First-principles data

crystal & symmetry & case & experiment & functional & remark & result \\
\hline
Zn3GeO4 & P1 & - & - & r2SCAN & - & E_onset (α = 10 μm⁻¹) 3.001 eV; optical reflectance for 589 nm light 14.26 %; refractive index at 589 nm 2.213; imaginary refractive index (589 nm) 0.000; refractive index at 193 nm 1.630; imaginary refractive index (193 nm) 0.843 \\
AgAlO2 & Pna21 & +0.5% uniaxial strain along [010] & - & PBEsol & - & E_onset (α = 10 μm⁻¹) 3.480 eV; optical reflectance for 589 nm light 13.43 %; refractive index at 589 nm 2.137; imaginary refractive index (589 nm) 0.183; refractive index at 193 nm 2.021; imaginary refractive index (193 nm) 0.887 \\
orthorhombic Ag3 Na1 S2 Se2 Zr1 & #35 & - & - & r2SCAN0+SOC & - & E_onset (α = 10 μm⁻¹) 4.403 eV; optical reflectance for 589 nm light 15.02 %; refractive index at 589 nm 2.265; imaginary refractive index (589 nm) 0.000; refractive index at 193 nm 2.030; imaginary refractive index (193 nm) 1.341 \\
Ag3PO4 & P-43n & - & refractive index 1.975 (powder, at 589 nm, grain immersion in index oils) & sX-LDA & - & E_onset (α = 10 μm⁻¹) 4.953 eV; optical reflectance for 589 nm light 10.20 %; refractive index at 589 nm 1.938; imaginary refractive index (589 nm) 0.022; refractive index at 193 nm 2.331; imaginary refractive index (193 nm) 0.479 \\
MoO₃-II & - & +1.5% shear deformation between [100] and [010] & unstrained MoO3 (Pnma): refractive index 2.3 & r2SCAN & - & E_onset (α = 10 μm⁻¹) 3.384 eV; optical reflectance for 589 nm light 20.51 %; refractive index at 589 nm 2.656; imaginary refractive index (589 nm) 0.000; refractive index at 193 nm 1.597; imaginary refractive index (193 nm) 1.304 \\
tetragonal Ge1 O4 Sr2 & #139 & - & - & LAK & - & E_onset (α = 10 μm⁻¹) 4.947 eV; optical reflectance for 589 nm light 10.19 %; refractive index at 589 nm 1.938; imaginary refractive index (589 nm) 0.000; refractive index at 193 nm 2.359; imaginary refractive index (193 nm) 0.374 \\
tetragonal Ag1 Ba1 Hf1 Na1 S4 & #112 & - & - & MS1 & - & E_onset (α = 10 μm⁻¹) 3.020 eV; optical reflectance for 589 nm light 18.74 %; refractive index at 589 nm 2.524; imaginary refractive index (589 nm) 0.079; refractive index at 193 nm 1.914; imaginary refractive index (193 nm) 1.455 \\
pyrite-type GeN₂ & #205 & -1% uniaxial deformation along [111] & - & PBEsol & - & E_onset (α = 10 μm⁻¹) 3.538 eV; optical reflectance for 589 nm light 23.06 %; refractive index at 589 nm 2.848; imaginary refractive index (589 nm) 0.000; refractive index at 193 nm 2.476; imaginary refractive index (193 nm) 1.892 \\
Cs2CdAsH & P21/m & - & - & r2SCAN & - & E_onset (α = 10 μm⁻¹) 2.044 eV; optical reflectance for 589 nm light 29.65 %; refractive index at 589 nm 3.257; imaginary refractive index (589 nm) 0.632; refractive index at 193 nm 1.193; imaginary refractive index (193 nm) 1.298 \\
downeyite (SeO₂) & - & -3.6% strain along the [100] axis, no transverse cell relaxation & unstrained SeO2 (P42/mbc): refractive index 1.76 (at 589 nm) & PBE0 & - & E_onset (α = 10 μm⁻¹) 6.118 eV; optical reflectance for 589 nm light 10.75 %; refractive index at 589 nm 1.976; imaginary refractive index (589 nm) 0.000; refractive index at 193 nm 2.895; imaginary refractive index (193 nm) 0.430 \\
trigonal Mn1 Se1 & #164 & - & Mn1 Se1 (Fm-3m): refractive index 2.83 (long-wavelength limit, n infinity) & r2SCAN+rVV10 & - & E_onset (α = 10 μm⁻¹) 2.473 eV; optical reflectance for 589 nm light 26.02 %; refractive index at 589 nm 3.074; imaginary refractive index (589 nm) 0.150; refractive index at 193 nm 2.318; imaginary refractive index (193 nm) 1.606 \\
monoclinic ordered Mg₀.₅Cd₀.₅S₀.₅Te₀.₂₅Se₀.₂₅ & #6 & - & - & mTASK & - & E_onset (α = 10 μm⁻¹) 4.492 eV; optical reflectance for 589 nm light 12.11 %; refractive index at 589 nm 2.067; imaginary refractive index (589 nm) 0.000; refractive index at 193 nm 2.033; imaginary refractive index (193 nm) 0.822 \\
ZrTiPd2Si2 & R3m & +2.4% biaxial strain in the (11-20) plane, other dimensions held & - & HSE06 & - & E_onset (α = 10 μm⁻¹) 1.895 eV; optical reflectance for 589 nm light 51.35 %; refractive index at 589 nm 5.608; imaginary refractive index (589 nm) 1.561; refractive index at 193 nm 2.085; imaginary refractive index (193 nm) 2.286 \\
tetragonal Al2 As3 In4 Sb3 & #115 & +2.4% (001) biaxial strain, out-of-plane dimension fixed & - & r2SCAN & - & E_onset (α = 10 μm⁻¹) 1.649 eV; optical reflectance for 589 nm light 37.86 %; refractive index at 589 nm 3.849; refractive index at 193 nm 0.926; imaginary refractive index (193 nm) 2.196 \\
NiTa2O6 & P42/mnm & - & - & PBE0 & - & E_onset (α = 10 μm⁻¹) 6.202 eV; optical reflectance for 589 nm light 12.50 %; refractive index at 589 nm 2.094; imaginary refractive index (589 nm) 0.000; refractive index at 193 nm 2.915; imaginary refractive index (193 nm) 0.256 \\
orthorhombic ordered Cd₀.₇₅Hg₀.₂₅S & #38 & +1.5% (010) biaxial strain, out-of-plane dimension fixed & - & HSE06 & - & E_onset (α = 10 μm⁻¹) 3.140 eV; optical reflectance for 589 nm light 18.96 %; refractive index at 589 nm 2.503; imaginary refractive index (589 nm) 0.289; refractive index at 193 nm 2.248; imaginary refractive index (193 nm) 1.226 \\
tetragonal ordered SnS₀.₄Se₀.₂Te₀.₄ & #107 & - & - & PBEsol & doubtful & E_onset (α = 10 μm⁻¹) 0.348 eV \\
monoclinic ordered In₀.₆Al₀.₄Sb₀.₆As₀.₄ & #8 & - & - & r2SCAN & - & E_onset (α = 10 μm⁻¹) 1.910 eV; optical reflectance for 589 nm light 40.43 %; refractive index at 589 nm 4.316; imaginary refractive index (589 nm) 0.849; refractive index at 193 nm 0.941; imaginary refractive index (193 nm) 2.293 \\
triclinic Al2 S1 Se1 Te1 & #1 & P1 configuration, 62% heteroatomic pairs & - & r2SCAN50 & - & E_onset (α = 10 μm⁻¹) 6.133 eV; optical reflectance for 589 nm light 13.31 %; refractive index at 589 nm 2.149; imaginary refractive index (589 nm) 0.000; refractive index at 193 nm 3.215; imaginary refractive index (193 nm) 0.344 \\
orthorhombic Fe1 La3 O6 & #36 & - & - & PBEsol & - & E_onset (α = 10 μm⁻¹) 2.944 eV; optical reflectance for 589 nm light 17.36 %; refractive index at 589 nm 2.429; imaginary refractive index (589 nm) 0.000; refractive index at 193 nm 2.154; imaginary refractive index (193 nm) 1.221 \\
orthorhombic Cu1 Ga1 O2 & #33 & -1.6% uniaxial deformation along [001] & - & mBEEF & - & E_onset (α = 10 μm⁻¹) 2.378 eV; optical reflectance for 589 nm light 15.70 %; refractive index at 589 nm 2.226; imaginary refractive index (589 nm) 0.394; refractive index at 193 nm 1.889; imaginary refractive index (193 nm) 0.691 \\
cubic SrTiO₃ & #221 & +1.5% shear deformation between [001] and [110] & unstrained SrTiO3 (cubic perovskite, Pm-3m): refractive index 2.38 (at 633 nm, 298 K) & PBEsol & - & E_onset (α = 10 μm⁻¹) 2.603 eV; optical reflectance for 589 nm light 23.91 %; refractive index at 589 nm 2.913; imaginary refractive index (589 nm) 0.025; refractive index at 193 nm 1.933; imaginary refractive index (193 nm) 0.750 \\
rhombohedral C3 Lu1 N6 Y1 & #146 & - & - & PBEsol & - & E_onset (α = 10 μm⁻¹) 3.661 eV; optical reflectance for 589 nm light 14.24 %; refractive index at 589 nm 2.212; imaginary refractive index (589 nm) 0.000; refractive index at 193 nm 1.836; imaginary refractive index (193 nm) 1.243 \\
orthorhombic Ag2 Cl3 Li1 & #63 & - & - & HSE06 & - & E_onset (α = 10 μm⁻¹) 4.952 eV; optical reflectance for 589 nm light 10.47 %; refractive index at 589 nm 1.957; imaginary refractive index (589 nm) 0.000; refractive index at 193 nm 2.198; imaginary refractive index (193 nm) 0.837 \\